Task: estimate the GFN1-xTB (tight binding) result for an ultrathin sheet of MoWS4.
Answer: frequency of the lowest Γ-point optical mode (negative values denote imaginary frequencies) 116.3 1/cm

Experimentally, Ca2TiSiO6 (Fm-3m) has a = 7.41 Å (diffraction).
Task: estimate the DFT-r2SCAN result for Ca2TiSiO6 (Fm-3m, cubic).
Answer: unit cell dimension a 7.413 Å, ρ_calc 4.111 g/cc, ⟨d_NN⟩ 1.960 Å, distance from oxygen to the closest atom in its first coordination shell 1.775 Å and largest O–ligand distance in the first coordination shell 1.931 Å

Task: estimate the TPSS result for BaSrNb2O6 (P4/mmm, tetragonal) (at a pressure of 10 GPa).
Answer: computed energy gap 0.00 eV

Q: What does DFT (LDA) give for MgTi2O4 (Fd-3m) (at 5 GPa)?
A: The cell volume per atom is 10.2 Å³/atom.

Task: estimate the MACE-MPA-0 (machine-learned potential) result for HfSnSiGeO8 (I-4m2).
Answer: enthalpy of formation -2.50 eV per atom

Q: What does EAM (force field) give for PtNiCo3 (P3m1) (remark: without LO-TO splitting)?
A: The highest optical phonon frequency at Γ is 331 1/cm.

Q: What does DFT-PBE give for diplatinum silicide (P63/mmc, hexagonal) (remark: doubtful)?
A: The c lattice constant is 6.305 Å.

Task: estimate the optB88-vdW result for IrPdNiSi6 (Imm2).
Answer: average DOS within approximately ±0.2 eV of the Fermi level 0.217 states/eV per atom

Task: estimate the DFT-PBE result for Li2H2NCl (Pm).
Answer: cell volume per atom 10.6 Å³/atom

Task: estimate the DFT-PBE result for TiCo3Al2 (P-3m1, trigonal).
Answer: average DOS within approximately ±0.2 eV of the Fermi level 0.562 states/eV per atom, spin polarization P close to the Fermi level 65.48 % and largest on-site spin moment 0.415 Bohr magnetons

Task: estimate the RPBE result for Sr3CaSi8 (R32).
Answer: cell volume per atom 23.8 Å³/atom

Q: What does DFT-PBE give for HfZrN2 (P-6m2, hexagonal) (+2.4% (0001) biaxial strain, out-of-plane dimension fixed)?
A: The average DOS within approximately ±0.2 eV of the Fermi level is 0.262 states/eV per atom, the strain energy per atom is 25.67 meV atom⁻¹ and the average in-plane stress (tensile positive) is 13.95 GPa.

Task: estimate the optB88-vdW result for cubic BaTiO3 (Pm-3m) (-1.5% biaxial strain in the (001) plane).
Answer: directionally averaged hole effective mass (harmonic mean) 1.142 mₑ, strain energy per atom 6.455 meV atom⁻¹ and average in-plane stress (tensile positive) -5.253 GPa

Q: What does B3LYP give for SnSi7Ge8 (P-4m2) (+4.5% shear strain between [001] and [100])?
A: The computed energy gap is 1.17 eV.

Task: estimate the DFT-PBE result for cubic rhenium trioxide (remark: doubtful).
Answer: average DOS within approximately ±0.2 eV of the Fermi level 0.224 states/eV per atom

Q: What does r²SCAN+rVV10 give for La2Co3 (Cmce) (+2.4% uniaxial strain along [001])?
A: The total magnetic moment per atom is 0.50 μB per atom.